DFT results

1. rhombohedral ordered Cd0.5Zn0.5S [R3m]: GGA-PBEsol (remark: doubtful) isotropically averaged refractive index n(λ → ∞) 2.510
2. tetragonal thallium scandium telluride (TlScTe2) [P4/mmm]: r²SCAN (remark: doubtful) density of states within about 0.2 eV of the Fermi energy 0.550 states/eV per atom
3. rock-salt CoO [Fm-3m], on the lattice of FeO: r²SCAN net spin moment 1.50 μB per atom
4. Cd2AsI, sheet: LDA (remark: doubtful) VBM depth below vacuum 4.21 eV
5. HfZrVTe6 [P3m1]: PBE+D3(BJ) volume 26.8 Å³ per atom
6. CsCl-type LiAu [Pm-3m]: RPBE volume 16.2 Å³ per atom
7. monoclinic magnesium zinc oxide (MgZn5O6) [Cm], uniaxially strained by -3% along [100]: MACE-MPA-0 (machine-learned potential) strain energy 3.948 meV per atom, uniaxial stress (tension positive) -3.351 GPa
8. SiS2-type BeCl2, +2% (100) biaxial strain: GW (G0W0 from PBE) computed lowest direct bandgap 9.333 eV
9. Mn2Fe5PtB4 [Pm]: PET-OMat-S (machine-learned potential) bulk elastic modulus 176 GPa
10. orthorhombic silver copper sulfide (AgCuS) [Cmcm], uniaxially strained by -1.2% along [100]: r²SCAN computed lowest direct bandgap 0.321 eV; vs experimental value: unstrained AgCuS (room-temperature orthorhombic (beta), Cmc21): band gap 0.9 eV (optical diffuse reflectance)
11. cubic O2Zr [Fm-3m], at p = 12 GPa: PET-OMAD-S (machine-learned potential) lowest zone-center optical phonon frequency (negative if imaginary) 286.2 cm^-1
12. tetragonal ordered Rb0.5K0.5Cl [P4/mmm], uniaxially strained by -1.6% along [001]: PBE0 computed energy band gap 6.85 eV